{"compound": "B2 AlCo", "space_group": "Pm3̄m", "method": "LDA", "density of states within about 0.2 eV of the Fermi level [states/eV per atom]": 0.514, "mean Fermi velocity [10⁵ m/s]": 3.058}
{"compound": "ordered RuGe₀.₅Si₀.₅", "space_group": "P2₁", "system": "-0.75% uniaxial strain along [010]", "method": "PET-OMat-S (machine-learned potential)", "energy relative to the unstrained cell [meV/atom]": 0.371, "uniaxial stress, positive in tension [GPa]": -1.112}
{"compound": "W₃Nb₂C₂N₃", "space_group": "P6̄m2", "method": "MACE-MPA-0 (machine-learned potential)", "volume [Å³/atom]": 10.4}
{"compound": "CsTlAs2F12", "space_group": "P-1", "system": "-3.6% biaxial strain in the (001) plane", "method": "GGA-PBEsol", "theoretical smallest direct gap [eV]": 4.158}
{"compound": "Cd6Sb3As", "space_group": "R-3m", "method": "GGA-PBEsol", "volume [Å³/atom]": 28.7}
{"compound": "CuAl", "space_group": "Pmmn", "system": "+3.6% biaxial strain in the (010) plane", "method": "PET-MAD-S 1.6 (machine-learned potential)", "lowest optical phonon at the zone centre (negative if imaginary) [cm⁻¹]": 134.8}
{"compound": "NiCo₅Fe₆", "space_group": "Pmmm", "system": "-1.6% uniaxial strain along [010]", "method": "GGA-PBE", "lattice constant a [Å]": 2.879, "lattice constant b [Å]": 5.600, "lattice constant c [Å]": 8.546, "density [g/cm³]": 8.296, "mean distance to the nearest neighbour [Å]": 2.458, "shortest distance from Co to its first shell of neighbours [Å]": 2.454}
{"compound": "VNi₂Sb", "space_group": "Fm3̄m", "method": "PET-OMat-S (machine-learned potential)", "lowest optical phonon at the zone centre (negative if imaginary) [cm⁻¹]": 100.4}
{"compound": "HfPbO₂S", "space_group": "P4/mmm", "system": "at 3 GPa", "method": "GGA-PBE", "mean electron effective mass [m_e]": 0.18}
{"compound": "CdSnF6", "space_group": "R-3", "system": "+3% biaxial strain in the (0001) plane", "method": "GGA-PBE", "lattice constant c [Å]": 14.47, "density [g/cm³]": 4.061, "mean distance to the nearest neighbour [Å]": 2.032, "shortest distance from Cd to its first shell of neighbours [Å]": 2.256, "longest distance from Cd to its first shell of neighbours [Å]": 2.256, "strain normal to the (0001) plane [%]": -1.914, "experiment": "unstrained CdSnF6 (R-3): a = 5.37, c = 14.47 Å (diffraction)"}
{"compound": "NaInO", "space_group": "P4/mmm", "method": "GGA-PBE", "volume [Å³/atom]": 17.5}
{"compound": "SrO₂", "space_group": "I4₁/amd", "method": "GGA-PBEsol", "formation energy [eV/atom]": -1.22, "experiment": "SrO2 (I4/mmm): formation enthalpy = -630.9 kJ/mol (298 K)"}
{"compound": "ordered Ta₀.₅Nb₀.₅P", "space_group": "Imm2", "method": "GGA-PBEsol", "bulk modulus [GPa]": 211}
{"compound": "Pb3Si3N8", "space_group": "Pm", "method": "HSE06", "theoretical band gap [eV]": 1.31}
{"compound": "Pd₂MnSb", "space_group": "P4/mmm", "system": "no spin", "method": "rSCAN", "volume [Å³/atom]": 15.2, "experiment": "Pd2MnSb (Fm-3m): volume = 16.48 Å³/atom (diffraction)"}
{"compound": "CuLiBr₂", "space_group": "P4̄m2", "method": "PBE+D3(BJ)", "volume [Å³/atom]": 21.9}
{"compound": "CuK₅Sb₂", "space_group": "R3̄m", "method": "PET-OMat-S (machine-learned potential)", "volume [Å³/atom]": 36.8}
{"compound": "ScLiF₄", "space_group": "R3̄m", "system": "+1.5% shear strain between [0001] and [1-100]", "method": "GGA-PBE", "mean distance to the nearest neighbour [Å]": 2.115, "shortest distance from F to its first shell of neighbours [Å]": 1.992, "longest distance from F to its first shell of neighbours [Å]": 2.608}
{"compound": "NiCoB2", "space_group": "P21/m", "method": "MACE-MPA-0 (machine-learned potential)", "shear modulus (Hill average) [GPa]": 116.2, "Young's modulus (Hill average) [GPa]": 302.6, "Poisson's ratio (Hill average)": 0.301, "longitudinal speed of sound in a polycrystal [km/s]": 7.478, "transverse speed of sound in a polycrystal [km/s]": 3.986, "elastic Debye temperature [K]": 665.6}
{"compound": "WTaS2Se2", "space_group": "P3m1", "system": "on the lattice of WReS2Se2", "method": "vdW-DF-cx", "density of states within about 0.2 eV of the Fermi level [states/eV per atom]": 0.472}
{"compound": "tetragonal perovskite TiBaO₃", "method": "SevenNet-0 (machine-learned potential)", "volume [Å³/atom]": 13.6, "experiment": "volume = 12.85 Å³/atom (diffraction)"}
{"compound": "Zn₅Cd₂S₆Se", "space_group": "R3m", "method": "SevenNet-l3i5 (machine-learned potential)", "elastic constant C44 [GPa]": 18.31}
{"compound": "Nb3TiO8", "space_group": "Cmmm", "system": "-1.5% uniaxial strain along [010]", "method": "GGA-PBE", "density of states within about 0.4 eV of the Fermi level [states/eV per atom]": 0.547, "energy relative to the unstrained cell [meV/atom]": 3.413, "uniaxial stress, positive in tension [GPa]": -5.827}
{"compound": "Cu₂NiCo", "space_group": "Imm2", "system": "-1.5% uniaxial strain along [001]", "method": "GGA-PBEsol", "net magnetic moment [μB/atom]": 0.50}
{"compound": "Nb₂TaC₃", "space_group": "Immm", "method": "GGA-PBE", "lattice constant a [Å]": 3.169, "lattice constant b [Å]": 4.480, "lattice constant c [Å]": 9.510, "density [g/cm³]": 9.906, "mean distance to the nearest neighbour [Å]": 2.234, "shortest distance from Nb to its first shell of neighbours [Å]": 2.240}
{"compound": "AgBiPI", "space_group": "R3m", "method": "LDA", "volume [Å³/atom]": 25.3}
{"compound": "CsPbCl3", "space_group": "Pm-3m", "system": "on the lattice of CsPbBr3", "method": "GGA-PBE", "lowest optical phonon at the zone centre (negative if imaginary) [cm⁻¹]": -89.39}
{"compound": "TlNi₂S₂", "space_group": "I4/mmm", "method": "GGA-PBE", "volume [Å³/atom]": 18.7, "experiment": "volume = 18.36 Å³/atom (diffraction)"}
{"compound": "ZrTiSi2", "space_group": "Pmmm", "system": "at 8 GPa", "method": "optB88-vdW", "volume [Å³/atom]": 15.6}
{"compound": "ordered Ga₀.₈Al₀.₂As", "space_group": "R3m", "system": "on the lattice of Ga4AlP5", "method": "optB88-vdW", "mean electron effective mass [m_e]": 0.07}
{"compound": "Sn4C3Ge", "space_group": "P3m1", "method": "rev-vdW-DF2", "density [g/cm³]": 6.370, "mean distance to the nearest neighbour [Å]": 2.260, "lattice constant a [Å]": 3.712, "lattice constant c [Å]": 12.75, "mean distance from the Sn site to its first shell of neighbours [Å]": 2.240}
{"compound": "ordered In₀.₅Ga₀.₅Te", "space_group": "I222", "system": "-2% biaxial strain in the (010) plane", "method": "WC", "remark": "doubtful: the gap is so narrow that the bands may be crossed or inverted", "theoretical smallest direct gap [eV]": 0.038}